{"formula": "scandium yttrium nitride (Sc4YN5)", "sg": "C2/m", "xc": "r2SCAN meta-GGA", "unit cell dimension a [Å]": 10.75, "lattice parameter b [Å]": 3.240, "unit-cell edge length c [Å]": 7.952, "lattice parameter β (conventional cell) [deg]": 119.5}
{"formula": "ordered Hf0.2Ti0.8Se2", "sg": "P-3m1", "xc": "PBE+D3(BJ)", "unit cell dimension a [Å]": 3.536, "unit-cell edge length c [Å]": 29.39}
{"formula": "Mn3AgN", "sg": "C222", "xc": "GGA-PBEsol", "unit cell dimension a [Å]": 5.521, "lattice parameter b [Å]": 5.523, "unit-cell edge length c [Å]": 3.786}
{"formula": "2H-SiC", "case": "N at the C position (N_C), sublattice concentration 1/18", "xc": "GGA-PBEsol", "unit cell dimension a [Å]": 3.079, "unit-cell edge length c [Å]": 5.026, "mean dopant-site bond length (CN = 4) [Å]": 1.908, "change in average atomic volume [%]": -0.405}
{"formula": "SnGeSiN4", "sg": "P21/m", "case": "Sb at the Sn position (Sb_Sn), sublattice concentration 1/4", "xc": "r2SCAN meta-GGA", "unit cell dimension a [Å]": 8.167, "lattice parameter b [Å]": 3.114, "unit-cell edge length c [Å]": 8.226, "mean dopant-site bond length (CN = 4) [Å]": 2.048, "change in average atomic volume [%]": 1.140}
{"formula": "MoSeTe", "sg": "P-6m2", "case": "Sb at the Se position (Sb_Se), sublattice concentration 1/8", "xc": "PBE+D3(BJ)", "unit cell dimension a [Å]": 3.407, "unit-cell edge length c [Å]": 12.95, "mean dopant-site bond length (CN = 3) [Å]": 2.734, "change in average atomic volume [%]": -0.134}
{"formula": "NaAlTe2", "sg": "Amm2", "xc": "PBE+D3(BJ)", "unit cell dimension a [Å]": 3.874, "lattice parameter b [Å]": 3.857, "unit-cell edge length c [Å]": 14.79}
{"formula": "AlB2-type Ga2Dy", "experiment": "a = 4.201, c = 4.066 Å (AlB2 type, X-ray diffraction)", "xc": "GGA-PBE", "unit cell dimension a [Å]": 4.254, "unit-cell edge length c [Å]": 4.178, "D_calc [g/cm^3]": 7.658, "mean distance to the closest neighbouring atom [Å]": 2.712, "closest atom–atom distance [Å]": 2.456}
{"formula": "ordered CdS0.8Se0.2", "sg": "R3m", "xc": "r2SCAN meta-GGA", "unit cell dimension a [Å]": 4.191, "unit-cell edge length c [Å]": 51.38, "D_calc [g/cm^3]": 4.904, "mean distance to the closest neighbouring atom [Å]": 2.554, "closest atom–atom distance [Å]": 2.540}
{"formula": "ordered Sn0.125Si0.875", "sg": "R3m", "case": "Al at the Si position (Al_Si) (site 7 of 7), 14.3% Al-doped", "xc": "GGA-PBEsol", "unit cell dimension a [Å]": 3.920, "unit-cell edge length c [Å]": 40.10, "mean dopant-site bond length (CN = 4) [Å]": 2.513, "change in average atomic volume [%]": 2.891}
{"formula": "iron nickel thallium sulfide (FeNiTlS2)", "sg": "I-4m2", "xc": "GGA-PBEsol", "remark": "not the ground state", "unit cell dimension a [Å]": 3.683, "unit-cell edge length c [Å]": 12.76, "D_calc [g/cm^3]": 7.351, "mean distance to the closest neighbouring atom [Å]": 2.420, "closest atom–atom distance [Å]": 2.208}
{"formula": "lanthanum yttrium oxide (LaYO3)", "sg": "P-3m1", "case": "Ba at the La position (Ba_La), sublattice concentration 1/6", "xc": "GGA-PBE", "unit cell dimension a [Å]": 3.860, "unit-cell edge length c [Å]": 12.13, "mean dopant-site bond length (CN = 7) [Å]": 2.780, "change in average atomic volume [%]": 3.231}
{"formula": "Pd2Te2SeS", "sg": "P3m1", "case": "N at the Se position (N_Se) (site 2 of 2), sublattice concentration 1/6", "xc": "PBE+D3(BJ)", "unit cell dimension a [Å]": 3.831, "unit-cell edge length c [Å]": 19.21, "mean dopant-site bond length (CN = 3) [Å]": 2.216, "change in average atomic volume [%]": -1.804}
{"formula": "indium gallium aluminum phosphide (InGaAlP3)", "sg": "P3m1", "case": "Si at the Ga position (Si_Ga), sublattice concentration 1/4", "xc": "GGA-PBE", "unit cell dimension a [Å]": 4.006, "unit-cell edge length c [Å]": 9.715, "mean dopant-site bond length (CN = 4) [Å]": 2.327, "change in average atomic volume [%]": -0.590}
{"formula": "copper oxide (Cu2O)", "sg": "Pn-3m", "experiment": "a = 4.269 Å (295 K, synchrotron X-ray diffraction), density 6 g/cm³ (cubic)", "xc": "r2SCAN meta-GGA", "unit cell dimension a [Å]": 4.256, "D_calc [g/cm^3]": 6.162, "mean distance to the closest neighbouring atom [Å]": 1.843, "closest atom–atom distance [Å]": 1.843}
{"formula": "cubic Ag2O", "sg": "Pn-3m", "case": "Cl substituting for O, 1 in 8", "xc": "GGA-PBE", "unit cell dimension a [Å]": 4.925, "mean dopant-site bond length (CN = 4) [Å]": 2.458, "change in average atomic volume [%]": 7.298}
{"formula": "WMo3Te8", "sg": "Pmm2", "xc": "r2SCAN+rVV10", "unit cell dimension a [Å]": 3.546, "lattice parameter b [Å]": 14.21, "unit-cell edge length c [Å]": 6.143}
{"formula": "B20 CoGe", "sg": "P213", "case": "In at the Ge position (In_Ge), sublattice concentration 1/16", "xc": "GGA-PBEsol", "unit cell dimension a [Å]": 4.602, "mean dopant-site bond length (CN = 13) [Å]": 2.704, "change in average atomic volume [%]": 1.711}
{"formula": "ZrHf3CN", "sg": "Amm2", "xc": "GGA-PBEsol", "unit cell dimension a [Å]": 3.287, "lattice parameter b [Å]": 7.533, "unit-cell edge length c [Å]": 7.585, "D_calc [g/cm^3]": 11.54, "mean distance to the closest neighbouring atom [Å]": 2.234, "closest atom–atom distance [Å]": 2.223}
{"formula": "scandium aluminum oxide (ScAlO3)", "sg": "R3c", "xc": "GGA-PBEsol", "unit cell dimension a [Å]": 5.064, "unit-cell edge length c [Å]": 13.15}
{"formula": "Mn-Co-Ni compound Mn2CoNi", "sg": "P4/mmm", "xc": "GGA-PBEsol", "unit cell dimension a [Å]": 2.853, "unit-cell edge length c [Å]": 5.656, "D_calc [g/cm^3]": 8.205, "mean distance to the closest neighbouring atom [Å]": 2.457, "closest atom–atom distance [Å]": 2.450}
{"formula": "Sb2Se2Te", "case": "Br at the Te position (Br_Te) in a sheet, sublattice concentration 1/7", "xc": "GGA-PBE", "unit cell dimension a [Å]": 4.175, "thickness d from the bottommost to the topmost atom [Å]": 7.268, "mean dopant-site bond length (CN = 6) [Å]": 3.279, "change in the in-plane area per atom [%]": 1.127}
{"formula": "ordered Sn0.5Ge0.5", "sg": "P-3m1", "xc": "r2SCAN meta-GGA", "unit cell dimension a [Å]": 4.325, "unit-cell edge length c [Å]": 14.20}
{"formula": "RhO2", "sg": "P42/mnm", "experiment": "a = 4.489, c = 3.09 Å (rutile), density 7.2 g/cm³", "xc": "GGA-PBE", "unit cell dimension a [Å]": 4.528, "unit-cell edge length c [Å]": 3.110, "D_calc [g/cm^3]": 7.026, "mean distance to the closest neighbouring atom [Å]": 1.965, "average distance d_avg from Rh to the 6 nearest atoms [Å]": 1.980}